Calculated properties

LiTl2FeCl6 (space group #166) | r²SCAN+U+rVV10 | volume: 24 Å³/atom
PbCoTe2O6 (space group P21/c) | a learned potential, which relaxed it where DFT didn't | volume, as a learned potential alone relaxes it: 14.46 Å³ per atom | formation energy, as a learned potential alone relaxes it: -1.167 eV per atom | energy above rivals, as a learned potential alone relaxes it: 65 meV per atom
SmMg16Al12 (space group #217) | r2SCAN (remark: 4f moments left out) | magnetic moment: 0.0 μB/atom
Zr2Ni7 (space group #12) | PBE | volume: 13 Å³/atom [measured: volume 12.76 Å³/atom (diffraction)]
Rb3Sc2CrO6 (space group #12) | r2SCAN | calculated least direct gap: 2.82 eV
KAgTe (space group P-6m2) | HSEsol | calculated band gap: 1.1 eV
Mn2FeSb2 (space group #72) | r2SCAN | largest atomic moment: 4.21 μB | magnetisation: 0.68 T | size of the spin polarisation at Fermi level: 72 % | lead of parallel spins over the best other order: -98 meV per magnetic atom
SrCm2HfO6 (space group #14) | HSE06 | calculated band gap: 5.1 eV
CaAgSb (space group #62) | PBE | formation energy: -0.7 eV/atom
Y8Th3Co6Cd2 (space group Cm) | PBE | volume: 24 Å³/atom
Tl2Cd3Se4 (space group #115) | HSE06 | calculated least direct gap: 2.21 eV
NaMnCrF6 (space group #148) | PBE | largest atomic moment: 4.07 μB | magnetisation: 0.00 T [measured: NaMnCrF6 (phase not stated): saturation moment per atom 0.67 μB (4.2 K)]
NaLi2GaP2 (space group Pmc21) | r²SCAN+rVV10 | volume: 17 Å³/atom
Ni3Pt5Al8 (space group #221) | PBE | density: 10.26 g/cm³ | energy above competing phases: 64 meV/atom | cohesive energy: 5.17 eV/atom | states at Fermi level: 0.37 per eV per atom
Y3Ni2CuAl3 (space group #189) | r2SCAN | formation energy: -0.5 eV/atom
KIr4B4 (space group #86) | r2SCAN | formation energy: -0.3 eV/atom
LiSr2Mg2As3 (space group P63/mmc) | HSE06 | calculated band gap: 1.8 eV
lithium iron(II) arsenate (LiFeAsO4) (space group #7) | r²SCAN+U | formation energy: -1.7 eV/atom
ordered MgSe0.2S0.8 (space group #166) | HSE06 | calculated least direct gap: 3.95 eV
cobalt arsenide sulfide (CoAsS) (space group #14) | PBE | magnetic moment: 0.0 μB/atom
Li2ThO3 (space group Cmmm) | r2SCAN | formation energy: -3.0 eV/atom
Ta3W3Ge2 (space group #155) | r2SCAN | density: 16.05 g/cm³ | cohesive energy: 7.05 eV/atom | states at Fermi level: 0.32 per eV per atom
MgNi3B2 (space group #181) | r2SCAN | density: 6.26 g/cm³ | energy above competing phases: -118 meV/atom | cohesive energy: 5.07 eV/atom | states at Fermi level: 0.21 per eV per atom
MnCuGe (space group #216) | PBE | largest atomic moment: 3.67 μB | magnetisation: 0.96 T | size of the spin polarisation at Fermi level: 43 % | lead of parallel spins over the best other order: 124 meV per magnetic atom
C54 titanium disilicide (space group #70) | r2SCAN | formation energy: -0.5 eV/atom [measured: formation enthalpy -42.9 kcal/mol (orthorhombic)]
CsFeMo2O8 (space group C2/m) | r²SCAN+U | largest atomic moment: 4.04 μB | magnetisation: 0.00 T | lead of parallel spins over the best other order: -3 meV per magnetic atom
gallium oxide chloride (GaOCl) (space group #58) | rev-vdW-DF2 | calculated band gap: 1.8 eV
MgB2C2 (space group #164) | r²SCANh | calculated band gap: 2.0 eV
ZrP2S6 (space group P42/m) | r2SCAN | magnetic moment: 0.0 μB/atom
RbZnVO4 (space group P63) | PBE | magnetic moment: 0.0 μB/atom
Rb2HgSe2 (space group #72) | r²SCAN+rVV10 | formation energy: -1.0 eV/atom
Lu2Co17 (space group #166) | r2SCAN | density: 9.60 g/cm³ | energy above competing phases: -5 meV/atom | cohesive energy: 4.77 eV/atom | states at Fermi level: 0.84 per eV per atom [measured: Lu2Co17 (Th2Ni17 type, P63/mmc): density 9.29 g/cm³ (X-ray density)]